Computed values

Q: What does WC give for Co2Al2Si (space group P-3m1)?
A: The D(E) averaged from about 0.2 eV below to about 0.2 eV above E_F is 0.619 states/eV per atom.

Task: estimate the rSCAN result for Ga3B2P3Sb2 (space group R3m).
Answer: D(E) averaged from about 0.2 eV below to about 0.2 eV above E_F 0.105 states/eV per atom

Task: estimate the PET-OMAD-S (machine-learned potential) result for Mg2AuAg (space group Fm-3m) (initial symmetry I4/mmm).
Answer: energy difference ΔE with respect to the Fm-3m phase -0.13 meV per atom

Q: What does HSE06 give for Zn2HfO4 (space group C2/m)?
A: The theoretical band gap is 4.55 eV.

Q: What does rev-vdW-DF2 give for PdF4 (space group Fdd2)?
A: The theoretical band gap is 0.75 eV.

Q: What does r²SCAN give for Ag4SnSb (space group P4/mmm) (biaxially strained by +1.5% in the (110) plane, cell otherwise fixed)?
A: The lowest zone-center optical phonon frequency (negative if imaginary) is 35.62 cm-1.

Q: What does HSE06 give for ordered Mo1.5W1.5Pt (space group R32) (remark: without LO-TO splitting)?
A: The highest phonon wavenumber at q = 0 (without LO–TO splitting) is 254 cm-1.

Task: estimate the SevenNet-0 (machine-learned potential) result for SrRh2B2N (space group I4/mmm).
Answer: lowest zone-center optical phonon frequency (negative if imaginary) 97.63 cm-1

Q: What does PBEsol give for MnCoIrSn (space group Pmmm)?
A: The density ρ is 12.43 g/cm3, the average nearest-neighbor distance ⟨d_NN⟩ is 2.651 Å, the a is 3.513 Å, the lattice parameter b is 3.971 Å, the c is 4.069 Å and the mean distance between the iridium site and the 14 closest atoms is 2.840 Å.

Task: estimate the HSE06 result for MgHg2SSe2 (space group P3m1).
Answer: theoretical band gap 0.00 eV

Q: What does r²SCAN+rVV10 give for kesterite Ag2ZnSiSe4 (remark: doubtful: it includes the strain energy of another functional's geometry)?
A: The ΔE_f is -0.44 eV atom⁻¹.

Task: estimate the PBEsol result for LiTiRhPb (space group F-43m) (uniaxially strained by -0.5% along [001]) (remark: without LO-TO splitting).
Answer: highest phonon wavenumber at q = 0 (without LO–TO splitting) 388 cm-1

Q: What does AM05 give for LiAlTe2 (space group P-3m1)?
A: The orientationally averaged effective hole mass (harmonic average) is 0.337 m₀.

Q: What does PBEsol give for Sr2PCl (space group R-3m)?
A: The conduction-band effective mass is 0.44 m₀.

Q: What does MS-B86bl give for Ca2Zn3CdSe4Te2 (space group P1)?
A: The conduction-band effective mass is 0.17 m₀.

Q: What does optB86b-vdW give for ZnO (space group F-43m) (uniaxially strained by -1.6% along [110]) (remark: without LO-TO splitting)?
A: The highest phonon wavenumber at q = 0 (without LO–TO splitting) is 390 cm-1.
Measurements on ZnO (P63mc) find a highest zone-centre phonon of 552 cm⁻¹ (the silent B1 mode, at 10 K, by inelastic neutron scattering, on a single crystal).